Ba2YPaO6 (Fm-3m) by MACE-MPA-0 (machine-learned potential) -> lowest optical phonon at the zone centre (negative if imaginary) -141.0 cm⁻¹
VNbSi2 (Pmmm) by MACE-MPA-0 (machine-learned potential) -> lowest optical phonon at the zone centre (negative if imaginary) -144.6 cm⁻¹
SnAl2 (Immm) by DFT (PBE) -> density of states within about 0.2 eV of the Fermi level 0.451 states/eV per atom, mean Fermi velocity 13.90 10⁵ m/s
PdFe (Pm-3m), on the lattice of CoFe by DFT (PBEsol) -> net magnetic moment 1.5 μB per atom [measured: unstrained Fe0.5Pd0.5 (alloy, Fm-3m): saturation moment per atom = 1.604 μB]
antiperovskite Fe3RhN (Pm-3m), (001) biaxial strain, ε = +0.5% by DFT (PBEsol) -> volume 11 Å³ per atom
C40 TaSi2 (P6222) by DFT (PBEsol) -> density 9.185 g/cm³, mean distance to the nearest neighbour 2.568 Å, lattice constant a 4.757 Å, lattice constant c 6.562 Å, shortest distance from Ta to another atom 2.599 Å [measured: density = 9140 kg/m³ (C40), a = 4.773, c = 6.552 Å (CrSi2 type)]
SnSi7 (P-4m2) by DFT (PBE) -> volume 22 Å³ per atom
Cd3ZnSe4 (Cm), (010) biaxial strain, ε = -1% by DFT (PBEsol) -> lattice constant a 15.49 Å, lattice constant b 4.262 Å, lattice constant c 7.246 Å, density 5.636 g/cm³, mean distance to the nearest neighbour 2.532 Å, shortest distance from Cd to its first shell of neighbours 2.594 Å
spinel MgGa2O4 by DFT (PBEsol) (remark: without LO-TO splitting) -> highest zone-center phonon frequency 679 cm⁻¹ [measured: MgGa2O4 (alloy, Fd-3m): highest zone-centre phonon = 744 cm⁻¹ (Raman)]
Cd4SSe2Te (Pm), +2% biaxial strain in the (001) plane by HSE06@PBE -> computed smallest direct gap 1.015 eV
wurtzite AlSb (P6_3mc) by WC (remark: without LO-TO splitting) -> highest zone-center phonon frequency 323 cm⁻¹ [measured: AlSb (F-43m): highest zone-centre phonon = 319 cm⁻¹ (infrared reststrahlen reflectivity)]
Be2Ir4GaAl (R-3m), +1.6% biaxial strain in the (0001) plane by r2SCAN meta-GGA -> density of states within about 0.2 eV of the Fermi level 0.225 states/eV per atom, energy relative to the unstrained cell 8.372 meV/atom, mean in-plane stress, positive in tension 6.825 GPa
Ge6SSe2Te3 (C2/m) by LAK (remark: doubtful: it includes the strain energy of another functional's geometry) -> formation energy 0.1 eV per atom
Ba3ZrTi2O9 (P4/mmm) by r2SCAN meta-GGA -> formation energy -3.5 eV per atom
Mg3ZnO4 (Pm-3m), (001) biaxial strain, ε = +2% by DFT (PBE) -> lowest optical phonon at the zone centre (negative if imaginary) 161.8 cm⁻¹
Pb3NSb (Pm-3m) by r2SCAN meta-GGA -> volume 26 Å³ per atom